Formula, Space group, Functional, Atomic volume [Å³ per atom], experiment
orthorhombic B7Fe, Imm2, r²SCAN, 7.8, -
monoclinic Ge2Sc5, C2/c, r²SCAN, 21.8, -
Ni2Mo3O8, P63mc, HSE, 10.8, -
alpha-calcium pentafluoroaluminate, C2/c, r²SCAN, 13.1, volume 13.09 Å³/atom (diffraction)
Bi2SiTe5, P1, r²SCAN+rVV10, 34.1, -
W3C2, Pm, r²SCAN, 11.6, -
orthorhombic Ga2GeMgN4, Cmc21, r²SCAN, 11.5, -
monoclinic BaIrTe3, P21/c, r²SCAN, 33.7, -
tetragonal Ge5Sn3, I4/mmm, r²SCAN, 22.6, -
rhombohedral LiMnPb4S11Ta5, R3m, r²SCAN+rVV10, 20.3, -
CaWS4, I41/a, r²SCAN, 24.4, -
triclinic AgBa2C, P-1, r²SCAN, 35.5, -
VWCu2, P-1, r²SCAN, 13.1, -
orthorhombic Al2B2GaMn4Mo2Zn4, Cmmm, r²SCAN, 13.1, -
RbK2P, Fm-3m, LAK, 31.1, -
orthorhombic CuOSr, Cmcm, r²SCAN, 15.4, -